Calculated properties

When tetragonal BaIn$_2$Te$_4$ (P4/nbm, #125) is calculated with PBEsol (remark: without LO-TO splitting), the highest zone-center phonon is 189 cm⁻¹.

When Ti2PtPdGa2 (P-6m2) is calculated with PET-OMAD-S (machine-learned potential) (remark: without LO-TO splitting), the highest zone-center phonon is 287 cm⁻¹.

We ran r2SCAN on tetragonal IrNiCu (I4mm, #107) (remark: without LO-TO splitting) and found that its highest zone-center phonon is 264 cm⁻¹.

When LaRh2Zn3 (P6/mmm) is calculated with PET-MAD-S 1.6 (machine-learned potential) (remark: without LO-TO splitting), the highest zone-center phonon is 236 cm⁻¹.

When monoclinic Sn$_2$Te$_5$ (C2/m, #12) is calculated with HSE06 (remark: without LO-TO splitting), the highest zone-center phonon is 177 cm⁻¹.

We ran PBEsol on chalcopyrite ZnGeAs2 (I-42d) (remark: without LO-TO splitting) and found that its highest zone-center phonon is 268 cm⁻¹. When ZnGeAs2 (I-42d) is measured, the highest zone-centre phonon is 276 cm⁻¹ (room-temperature micro-Raman).

When Zn2Si2PAs3 (C2) (+2% biaxial strain in the (001) plane) is calculated with PBEsol (remark: without LO-TO splitting), the highest zone-center phonon is 429 cm⁻¹.

When Cs2LiOCl (P4/mmm) is calculated with PBEsol (remark: without LO-TO splitting), the highest zone-center phonon is 619 cm⁻¹.

When trigonal MgLaPt$_2$Zn$_2$ (P$\bar{3}$m1, #164) is calculated with SevenNet-0 (machine-learned potential) (remark: without LO-TO splitting), the highest zone-center phonon is 208 cm⁻¹.

When omega-phase titanium (-1.2% uniaxial strain parallel to [1$\bar{1}$00]) is calculated with SG4 (remark: without LO-TO splitting), the highest zone-center phonon is 226 cm⁻¹.

When trigonal Mg$_3$STe$_2$ (P$\bar{3}$m1, #164) (under biaxial strain of +2% in the (10$\bar{1}$0) plane) is calculated with r2SCAN (remark: without LO-TO splitting), the highest zone-center phonon is 301 cm⁻¹.

When rhombohedral strontium carbonate (R3m, #160) (+1.5% uniaxial strain parallel to [0001]) is calculated with PBEsol (remark: without LO-TO splitting), the highest zone-center phonon is 1429 cm⁻¹. As measured, unstrained SrCO3 (Pnma) has a highest zone-centre phonon of 1546 cm⁻¹ (298 K, Raman spectroscopy).

We ran r2SCAN+D3(BJ)-ATM on KLaO2 (P63/mmc) (remark: without LO-TO splitting) and found that its highest zone-center phonon is 446 cm⁻¹.

When orthorhombic GaAl$_2$As$_3$ (C222, #21) is calculated with GFN1-xTB (tight binding) (remark: without LO-TO splitting), the highest zone-center phonon is 350 cm⁻¹.

We ran MACE-MPA-0 (machine-learned potential) on Pt2Mo-type VNi2 (Immm) (+0.8% biaxial strain in the (010) plane) (remark: without LO-TO splitting) and found that its highest zone-center phonon is 226 cm⁻¹.

We ran r2SCAN on rhombohedral Cs$_2$TeN$_2$ (R$\bar{3}$m, #166) (remark: without LO-TO splitting) and found that its highest zone-center phonon is 2361 cm⁻¹.